According to DFT (PBEsol), trigonal GaVC2 in P3m1 (+1% biaxial strain in the (0001) plane) has a theoretical energy band gap of 0.00 eV.

According to DFT (PBE), rhombohedral Li2TaNbO6 in R-3 (at 8 GPa) has an electron effective mass m* of 0.64 m₀.

According to PBE+D3, trigonal GaAlAs2 in P3m1 (at 20 GPa) has an average volume per atom of 19.2 Å³/atom.

According to MACE-MPA-0 (machine-learned potential), CoZnOS in P3m1 (-1.2% biaxial strain in the (0001) plane) has an energy relative to the unstrained structure of 1.594 meV atom⁻¹ and an average in-plane stress (tensile positive) of -1.339 GPa.

At the r2SCAN meta-GGA level, rhombohedral Mg2TiGeO6 in R3 (at 20 GPa) shows an electron effective mass m* of 1.84 m₀.

According to SevenNet-l3i5 (machine-learned potential), hcp zinc has an average volume per atom of 15.5 Å³/atom. Experimentally, it has a volume of 15.21 Å³/atom (diffraction).

According to PET-MAD-S 1.6 (machine-learned potential), wurtzite gallium phosphide (+3% biaxial strain in the (11-20) plane) has a frequency of the lowest Γ-point optical mode (negative values denote imaginary frequencies) of 86.69 cm-1.

At the BLYP level, bcc indium (-2% uniaxial strain along [111]) shows a theoretical energy band gap of 0.00 eV. When unstrained In (I4/mmm) is measured, the band gap is 0 eV (a metal, no gap).

At the DFT (PBE) level, BaCaMn2O6 in Fm-3m (remark: not the ground state) shows a maximum atom-resolved spin moment of 2.678 μ_B.

At the DFT (PBEsol) level, tetragonal Ti2Co3Al3 in P-4m2 (+1.5% biaxial strain in the (001) plane) shows a theoretical energy band gap of 0.00 eV.

According to DFT (PBE), TaRuRhAl in P4mm (on the lattice of TaRuCoAl) has a theoretical energy band gap of 0.00 eV.

At the PET-OMat-S (machine-learned potential) level, hexagonal NbRuN2Br2 in P-6m2 (remark: doubtful: it relaxed to a cell whose proportions differ from the given one's by over 8%) shows a B_0 of 55 GPa.

According to SevenNet-l3i5 (machine-learned potential), rhombohedral ZrSiC2 in R3m (remark: doubtful: the cell is unstable against strain in DFT) has a B_0 of 151 GPa.

At the r2SCAN meta-GGA level, monoclinic Ag2CoF5 in C2/c shows a maximum atom-resolved spin moment of 3.150 μ_B.

According to DFT (PBEsol), tetragonal In2SbAs in I-42d has a mass density of 5.688 g/cm3, an avg. NN distance r_NN of 2.686 angstrom, a length of lattice vector a of 6.299 angstrom, a length of lattice vector c of 12.55 angstrom and a ⟨d⟩ from the Sb site to its 4 NNs of 2.807 angstrom.

At the PET-MAD-S 1.6+D3(BJ) (machine-learned potential) level, Ba2HfZrO6 in P4/mmm (+2.25% uniaxial strain along [001], other dimensions held) shows an energy relative to the unstrained structure of 7.022 meV atom⁻¹ and a uniaxial tensile stress (negative in compression) of 6.559 GPa.

According to PET-OMat-S (machine-learned potential), cubic zinc oxide in F-43m (+3% biaxial strain in the (111) plane) has a frequency of the lowest Γ-point optical mode (negative values denote imaginary frequencies) of 328.5 cm-1.

At the DFT (PBE) level, MnP-type iron arsenide in Pnma (+2.4% biaxial strain in the (010) plane) shows a maximum first-shell bond length around iron of 2.551 angstrom and an ε_⊥ (normal to the (010) plane) of -1.993 %.

According to PET-OMat-S (machine-learned potential), NbReS2Se2 in P3m1 (remark: doubtful: it includes the strain energy of another functional's geometry) has a formation energy per atom of -0.54 eV atom⁻¹.

At the HSE06 hybrid DFT level, rutile germania shows a theoretical lowest direct band-gap energy E_dir of 3.303 eV. In experiments on GeO2 (P42/mnm), the band gap is 4.68 eV (rutile, 10 K, optical absorption).

At the r2SCAN meta-GGA level, tetragonal Sr2ZrSi2O8 in P4bm (remark: doubtful) shows a directional harmonic mean hole mass ⟨1/m_h*⟩⁻¹ of 3.972 m₀.

According to EAM (force field), AgCuAl2 in P4mm (+1.5% uniaxial strain along [100]) has an average volume per atom of 15.7 Å³/atom.

According to DFT-LDA, an atomically thin sheet of YCI (+4.5% uniaxial strain in its plane, at right angles to a shortest lattice vector) has a length of lattice vector a of 3.791 angstrom, a lattice parameter b of 7.436 angstrom, an avg. NN distance r_NN of 2.237 angstrom, a thickness between the outermost atoms of 6.719 angstrom, a shortest C–neighbor distance in the first coordination shell of 1.320 angstrom and a maximum first-shell bond length around carbon of 1.320 angstrom.

According to DFT (PBE), hexagonal hafnium carbide in P63mc (started as P63mc (form 1)) has a formation energy per atom of -0.46 eV atom⁻¹. In experiments on HfC (Fm-3m), the formation enthalpy is -230.1 kJ/mol (298 K).

At the DFT (PBEsol) level, tetragonal GeTiO3 in P4mm (remark: doubtful) shows an electron effective mass m* of 1.16 m₀.

According to DFT (PBE), orthorhombic Sm3Co2Sn7 in Cmmm has an average volume per atom of 23.9 Å³/atom.

According to TPSS, famatinite Cu3SbS4 (+3% biaxial strain in the (100) plane, other dimensions held) has a mean density of states in a window of roughly ±0.2 eV centred on E_F of 0.234 states/eV per atom.

At the MS2 level, cubic Hf3TiO8 in P-43m (remark: doubtful) shows a directional harmonic mean hole mass ⟨1/m_h*⟩⁻¹ of 2.507 m₀.

According to Stillinger-Weber (force field), monoclinic HgZn5Se6 in Pm (+2% biaxial strain in the (001) plane, other dimensions held) has an energy relative to the unstrained structure of 9.211 meV atom⁻¹ and an average in-plane stress (tensile positive) of 3.045 GPa.

According to DFT (PBEsol), orthorhombic PbSrHfTiO6 in Pmm2 has a frequency of the lowest Γ-point optical mode (negative values denote imaginary frequencies) of 21.44 cm-1.

According to DFT-LDA, trigonal Si2GeSn in P3m1 (-1.5% uniaxial strain along [11-20]) has a length of lattice vector a of 4.037 angstrom, a length of lattice vector c of 13.37 angstrom, a mass density of 4.403 g/cm3, an avg. NN distance r_NN of 2.419 angstrom, a shortest Ge–neighbor distance in the first coordination shell of 2.368 angstrom and a maximum first-shell bond length around germanium of 2.626 angstrom.

According to HSE06@PBE, monoclinic Li2H2OS in Pm has a theoretical energy band gap of 4.21 eV.